Calculated properties

GGA-PBE predicts that a (110) slab of cobalt silicide (CoSi) (about 10 Å thick, with Ni for the outermost Co) has a mean density of states in a window of roughly ±0.2 eV centred on EF of 0.668 states/eV per atom, an electron spin polarization in an energy window around EF of -29.81 % and a maximum site-projected spin moment of 0.581 Bohr magnetons.

LDA (VWN) predicts that L12 Fe3Pt has a mean density of states in a window of roughly ±0.2 eV centred on EF of 1.391 states/eV per atom, an electron spin polarization in an energy window around EF of -10.22 % and a maximum site-projected spin moment of 2.394 Bohr magnetons. Experiment gives it an ordered moment of 2.7 μB (for Fe).

GGA-PBE predicts that Ti2CoAl3 (P4mm) has a mean density of states in a window of roughly ±0.2 eV centred on EF of 0.810 states/eV per atom.

r²SCAN gives the (0 1 0) facet of titanium platinum silicide (TiPtSi2) (Pmc21, #26) (18.7 Å film) a mean density of states in a window of roughly ±0.2 eV centred on EF of 0.469 states/eV per atom.

LDA gives the (100) surface of CoPd3Ni2 (C2/m) (6.4 Å film) a mean density of states in a window of roughly ±0.2 eV centred on EF of 1.400 states/eV per atom, an electron spin polarization in an energy window around EF of -73.61 % and a maximum site-projected spin moment of 2.014 Bohr magnetons.

LDA gives the (1 1 0) facet of full-Heusler LiIrGa2 (4.3 Å film) a mean density of states in a window of roughly ±0.2 eV centred on EF of 0.400 states/eV per atom.

LDA predicts that the (0001) facet of Cu-Sn compound Cu3Sn (P63/mmc, #194) (4.2 Å film) has a mean density of states in a window of roughly ±0.2 eV centred on EF of 0.470 states/eV per atom.

revPBE gives the (1 1 0) facet of ordered Cs0.25Rb0.75 (Fm-3m, #225) (4.0 Å film) (remark: doubtful: the k-mesh, or the interpolation on it, may be too coarse) a mean density of states in a window of roughly ±0.2 eV centred on EF of 0.875 states/eV per atom.

GGA-PBEsol gives the (1 0 0) facet of C54-TiSi2 (6.0 Å film) a mean density of states in a window of roughly ±0.2 eV centred on EF of 0.707 states/eV per atom.

revPBE predicts that a (10-10) slab of Au-Cu-Sn compound AuCuSn2 (about 7 Å thick, with Ga for the outermost Sn) has a mean density of states in a window of roughly ±0.2 eV centred on EF of 0.387 states/eV per atom.

PBE+rVV10L gives the (010) surface of VWSi4 (Cmmm) (15.6 Å film) a mean density of states in a window of roughly ±0.2 eV centred on EF of 0.535 states/eV per atom.

GGA-PBEsol predicts that the (10-10) facet of Ag-Al compound AgAl (R-3m, #166) (5.1 Å film) has a mean density of states in a window of roughly ±0.2 eV centred on EF of 0.431 states/eV per atom.

rSCAN predicts that rock-salt ZrN (Fm-3m, #225) has a mean density of states in a window of roughly ±0.2 eV centred on EF of 0.327 states/eV per atom and an avg. Fermi velocity vF of 10.39 10⁵ m/s.

GGA-PBE gives the (1 1 0) facet of Ti-Cu compound TiCu (P4/mmm, #123) (3.7 Å film) a mean density of states in a window of roughly ±0.2 eV centred on EF of 1.508 states/eV per atom.

revPBE predicts that the (11-20) facet of cobalt nickel silicide (CoNiSi4) (R-3m, #166) (7.6 Å film) (remark: doubtful) has a mean density of states in a window of roughly ±0.2 eV centred on EF of 0.412 states/eV per atom.

GGA-PBEsol predicts that a (110) slab of indium nitride (InN) (about 8 Å thick, with Al for the outermost In) has a mean density of states in a window of roughly ±0.2 eV centred on EF of 0.242 states/eV per atom.

GGA-PBEsol gives the (10-10) facet of tantalum nitride (TaN) (P63/mmc, #194) (7.5 Å film) a mean density of states in a window of roughly ±0.2 eV centred on EF of 0.458 states/eV per atom.

GGA-PBEsol gives hafnium molybdenum arsenide (HfMoAs2) (Imm2, #44) a mean density of states in a window of roughly ±0.2 eV centred on EF of 0.195 states/eV per atom and an avg. Fermi velocity vF of 3.184 10⁵ m/s.

GGA-PBEsol predicts that a (0001) slab of Cr-Sn compound CrSn2 (about 7 Å thick, with W for the outermost Cr) (remark: doubtful) has a mean density of states in a window of roughly ±0.2 eV centred on EF of 0.788 states/eV per atom.

GGA-PBE gives the (0 1 0) facet of Pt-Pd-Cu compound PtPdCu2 (C2/m, #12) (4.1 Å film) a mean density of states in a window of roughly ±0.2 eV centred on EF of 1.108 states/eV per atom.

GGA-PBEsol predicts that FeCoB2 (Pmc21) has a mean density of states in a window of roughly ±0.2 eV centred on EF of 0.563 states/eV per atom, an electron spin polarization in an energy window around EF of -63.40 % and a maximum site-projected spin moment of 1.165 Bohr magnetons.

GGA-PBEsol predicts that the (11-20) facet of lithium cadmium oxide (LiCdO2) (R-3m, #166) (8.0 Å film) has a mean density of states in a window of roughly ±0.2 eV centred on EF of 0.892 states/eV per atom.

GGA-PBE predicts that the (1 1 0) facet of WGeSi (I4mm, #107) (9.2 Å film) (remark: doubtful) has a mean density of states in a window of roughly ±0.2 eV centred on EF of 0.562 states/eV per atom.

LDA predicts that the (0001) facet of Li-Ga compound Li3Ga2 (R-3m, #166) (18.4 Å film) has a mean density of states in a window of roughly ±0.2 eV centred on EF of 0.346 states/eV per atom.

GGA-PBEsol predicts that the (110) surface of MgIn (P4/mmm) (14.0 Å film) has a mean density of states in a window of roughly ±0.2 eV centred on EF of 0.466 states/eV per atom.

GGA-PBE predicts that the (1 0 1) facet of L10 PtPd (P4/mmm, #123) (13.5 Å film) has a mean density of states in a window of roughly ±0.2 eV centred on EF of 1.878 states/eV per atom.

GGA-PBE predicts that the (1 0 0) facet of ordered Hf0.5Ti0.5GeSi (C2, #5) (4.4 Å film) (remark: doubtful) has a mean density of states in a window of roughly ±0.2 eV centred on EF of 0.673 states/eV per atom.

GGA-PBEsol predicts that Nb2CN (P3m1, #156) has a mean density of states in a window of roughly ±0.2 eV centred on EF of 0.687 states/eV per atom.

r²SCAN gives the (11-20) facet of Hf2TiCN2 (P3m1, #156) (6.3 Å film) (remark: doubtful) a mean density of states in a window of roughly ±0.2 eV centred on EF of 0.505 states/eV per atom.

WC gives the (0001) surface of TiW4 (R-3m) (13.8 Å film) a mean density of states in a window of roughly ±0.2 eV centred on EF of 0.683 states/eV per atom.

GGA-PBEsol gives manganese iron palladium silicide (MnFePdSi) (F-43m, #216) a mean density of states in a window of roughly ±0.2 eV centred on EF of 0.415 states/eV per atom, an avg. Fermi velocity vF of 4.203 10⁵ m/s, an electron spin polarization in an energy window around EF of 56.90 % and a maximum site-projected spin moment of 3.110 Bohr magnetons.

GGA-PBEsol gives a (001) slab of Ni-Cu compound Ni2Cu3 (about 12 Å thick ({110} on the underlying cubic axes), with Rh for the outermost Cu) a mean density of states in a window of roughly ±0.2 eV centred on EF of 1.223 states/eV per atom, an electron spin polarization in an energy window around EF of -21.66 % and a maximum site-projected spin moment of 0.508 Bohr magnetons.